Simulation summary

cubic Cu1 H3 K1 (Pm3̄m, cubic) | PET-OMat-S (machine-learned potential) | lowest optical phonon at the zone centre (negative if imaginary) 194.3 cm⁻¹
Rb2MnTe2 (Ibam), -2.25% biaxial strain in the (001) plane | PBE | net magnetic moment 1.00 μB per atom
tetragonal Co1 Cu1 Ti2 (P4/mmm, tetragonal) | PBEsol | density of states within about 0.2 eV of the Fermi level 1.147 states/eV per atom | mean Fermi velocity 2.748 10⁵ m/s
monoclinic Cr2 Fe1 Se4 (C2/m, monoclinic), ε_biax = +1.5% in the (010) plane | MACE-MPA-0 (machine-learned potential) | volume 19.6 Å³ per atom
ceria (CeO₂) | PBE | lattice constant a 5.464 Å | density 7.009 g/cm³ | mean distance to the nearest neighbour 2.366 Å [experiment: a = 5.41 Å (fluorite, X-ray diffraction), density = 7.22 g/cm³]
cubic Ba1 Hf2 O6 Sr1 (Fm3̄m, cubic) | PBE (remark: doubtful: it includes the strain energy of another functional's geometry) | energy relative to the P4/mmm order with 33% unlike pairs 4.030 meV/atom
tetragonal H1 Li1 O1 (P4/nmm, tetragonal), ε_biax = +1% in the (001) plane | PET-OMat-S+D3(BJ) (machine-learned potential) | volume 8.5 Å³ per atom [experiment: unstrained H1 Li1 O1 (P4/nmm): volume = 9.08 Å³/atom (diffraction)]
orthorhombic Al7 V5 Y1 (Imm2, orthorhombic) | PBE | volume 16.4 Å³ per atom